Crystal, Space group, System, Theory, Volume [Å³ per atom], experiment
L10 PtZn, P4/mmm, at 2.5 GPa, PET-OMAD-S (machine-learned potential), 14, PtZn (P4/mmm) at ambient pressure: volume 14.40 Å³/atom (diffraction)
LaSi2Ge2, P-3m1, -, MACE-MPA-0 (machine-learned potential), 22, -
delafossite CuGaO2, #166, +1% biaxial strain in the (0001) plane, PBEsol, 11, unstrained CuGaO2 (R-3m): volume 11.32 Å³/atom (diffraction)
fluorite-type CuAl2, -, -, PBE, 16, CuAl2 (I4/mcm): volume 14.96 Å³/atom (diffraction)